3R graphite (C) | r²SCAN+rVV10 (remark: without LO-TO splitting) | highest Γ-point phonon frequency 1592 cm⁻¹; vs observed: C (diamond, Fd-3m): highest zone-centre phonon 1332 cm⁻¹ (single crystal, T2g, Raman)
Dy2B4O9 [P-1] | r2SCAN (remark: without LO-TO splitting) | highest Γ-point phonon frequency 1387 cm⁻¹
bismuth cobalt aluminum oxide Bi2CoAlO6 [R3] | r²SCAN+U (remark: without LO-TO splitting) | highest Γ-point phonon frequency 718 cm⁻¹
calcium rhodium phosphide CaRh2P2 [I4/mmm] | r2SCAN (remark: without LO-TO splitting) | highest Γ-point phonon frequency 409 cm⁻¹
intermetallic Ni2VSn [C2/m] | r2SCAN (remark: has imaginary modes; without LO-TO splitting) | highest Γ-point phonon frequency 217 cm⁻¹
TaOBr3 [C2/m] | r²SCAN+rVV10 (remark: without LO-TO splitting) | highest Γ-point phonon frequency 448 cm⁻¹
potassium calcium ruthenium oxide K3Ca2RuO6 [C2/m] | r2SCAN (remark: without LO-TO splitting) | highest Γ-point phonon frequency 583 cm⁻¹
intermetallic LaCdTl [P63/mmc] | r2SCAN (remark: has imaginary modes; without LO-TO splitting) | highest Γ-point phonon frequency 139 cm⁻¹
ScIn2S4 [Imma] | r2SCAN (remark: without LO-TO splitting) | highest Γ-point phonon frequency 307 cm⁻¹
lanthanum yttrium aluminum oxide La7YAl8O24 [Pm-3m] | r2SCAN (remark: has imaginary modes; without LO-TO splitting) | highest Γ-point phonon frequency 801 cm⁻¹
zirconium titanium oxide ZrTiO4 [P1] | r2SCAN (remark: without LO-TO splitting) | highest Γ-point phonon frequency 799 cm⁻¹; vs observed: ZrTiO4 (alloy, Pbcn): highest zone-centre phonon 799 cm⁻¹ (Raman spectroscopy)
Al2 Cu1 F2 O7 Si2 [Pnma] | r2SCAN (remark: without LO-TO splitting) | highest Γ-point phonon frequency 1047 cm⁻¹
rock-salt RbCl [Fm-3m] | r²SCAN+rVV10 (remark: without LO-TO splitting) | highest Γ-point phonon frequency 127 cm⁻¹; vs observed: RbCl (Fm-3m): highest zone-centre phonon 118 cm⁻¹ (film, far-infrared transmission)
calcium oxide CaO2 [C2/c] | r2SCAN (remark: without LO-TO splitting) | highest Γ-point phonon frequency 892 cm⁻¹
LaAu2F8 [I422] | r2SCAN (remark: has imaginary modes; without LO-TO splitting) | highest Γ-point phonon frequency 532 cm⁻¹
Ba8In6O17 [C2/m] | r2SCAN (remark: has imaginary modes; without LO-TO splitting) | highest Γ-point phonon frequency 732 cm⁻¹
nickel fluoride NiF3 [R-3] | PBEsol+U (remark: without LO-TO splitting) | highest Γ-point phonon frequency 605 cm⁻¹
hexagonal PuH3 [P63/mmc] | r2SCAN (remark: has imaginary modes; without LO-TO splitting) | highest Γ-point phonon frequency 1354 cm⁻¹
strontium bismuth oxide Sr4BiO7 [P21] | r2SCAN (remark: without LO-TO splitting) | highest Γ-point phonon frequency 617 cm⁻¹
sodium iron oxide Na4FeO3 [Cc] | r²SCAN+U (remark: without LO-TO splitting) | highest Γ-point phonon frequency 584 cm⁻¹
As2 Si1 Sr1 [I-42d] | r²SCAN+rVV10 (remark: without LO-TO splitting) | highest Γ-point phonon frequency 407 cm⁻¹
rubidium silver iodide Rb2AgI3 [Pnma] | r²SCAN+rVV10 (remark: without LO-TO splitting) | highest Γ-point phonon frequency 121 cm⁻¹
Sr2NbN3 [Cmc21] | r2SCAN (remark: without LO-TO splitting) | highest Γ-point phonon frequency 845 cm⁻¹
chromium vanadium molybdenum oxide CrV2MoO6 [R3] | r²SCAN+U (remark: without LO-TO splitting) | highest Γ-point phonon frequency 656 cm⁻¹